{"compound": "Ti3Fe4Ga", "space_group": "P4/mmm", "method": "MACE-MPA-0 (machine-learned potential)", "V/N [A^3/atom]": 12.7}
{"compound": "TaS5", "space_group": "P21/m", "method": "r2SCAN+D3(BJ)", "V/N [A^3/atom]": 21.3}
{"compound": "Cd3Zn2Se3Te2", "space_group": "Cm", "method": "GGA-PBEsol", "V/N [A^3/atom]": 28.0}
{"compound": "Zr3NbTi2Ge4", "space_group": "Amm2", "method": "GGA-PBEsol", "V/N [A^3/atom]": 17.4}
{"compound": "Ba3SrS2H4", "space_group": "Cm", "method": "GGA-PBEsol", "V/N [A^3/atom]": 23.8}
{"compound": "NaAg2Cl3", "space_group": "I4/mmm", "method": "LDA", "V/N [A^3/atom]": 19.5}
{"compound": "Mg4CuZn", "space_group": "I422", "method": "r2SCAN+D3(BJ)", "V/N [A^3/atom]": 18.0}
{"compound": "Co2Os2Ga", "space_group": "Cm", "method": "optPBE-vdW", "V/N [A^3/atom]": 12.9}
{"compound": "La4PtNiPd2", "space_group": "Pmm2", "method": "GGA-PBEsol", "V/N [A^3/atom]": 23.8}
{"compound": "In3Ga2PAs4", "space_group": "Imm2", "method": "GGA-PBEsol", "V/N [A^3/atom]": 25.4}
{"compound": "W3TaMo2Al2", "space_group": "Pmm2", "method": "HSE", "V/N [A^3/atom]": 15.5}
{"compound": "Y8FeGa2", "space_group": "C2/m", "method": "GGA-PBEsol", "V/N [A^3/atom]": 25.1}
{"compound": "Sr3CaMgIn3", "space_group": "R3m", "method": "PET-OMat-S (machine-learned potential)", "V/N [A^3/atom]": 33.1}
{"compound": "HfZr3Ir4Sb4", "space_group": "P-42m", "method": "HSE12s+SOC", "V/N [A^3/atom]": 21.2}
{"compound": "MgHfIr2", "space_group": "Fm-3m", "method": "PET-OMat-S (machine-learned potential)", "V/N [A^3/atom]": 16.3}
{"compound": "beta-iron monoboride", "space_group": "Pnma", "method": "GGA-PBEsol", "V/N [A^3/atom]": 7.8, "experimental value": "volume = 8.23 Å³/atom (300 K, diffraction)"}
{"compound": "TaMo2BC", "space_group": "Pmc2_1", "method": "TM", "V/N [A^3/atom]": 11.6}
{"compound": "Si3C2Ge", "space_group": "Pmn2_1", "method": "PET-OMat-S (machine-learned potential)", "V/N [A^3/atom]": 13.1}
{"compound": "Ba4Cu4P2SbAs", "space_group": "Imm2", "method": "GGA-PBEsol", "V/N [A^3/atom]": 24.5}
{"compound": "Cu2CdGeSSe3", "space_group": "Cm", "method": "r2SCAN+D3(BJ)", "V/N [A^3/atom]": 21.8}
{"compound": "Pt3Te2Se", "space_group": "R32", "method": "PET-MAD-S 1.6 (machine-learned potential)", "V/N [A^3/atom]": 21.1}
{"compound": "HfV", "space_group": "Pm-3m", "method": "GGA-PBEsol", "V/N [A^3/atom]": 17.4}
{"compound": "MgLaZnIn2", "space_group": "I-4m2", "method": "r²SCAN", "V/N [A^3/atom]": 24.7}
{"compound": "Al4ZrTi2O12", "space_group": "R-3", "method": "r²SCAN", "V/N [A^3/atom]": 9.8}